Calculated properties

Task: estimate the HSEsol result for rock-salt SrO [No. 225] (remark: without LO-TO splitting).
Answer: top zone-centre optical mode 219 cm-1
In the lab, it shows a highest zone-centre phonon of 227 cm⁻¹ (infrared dielectric response).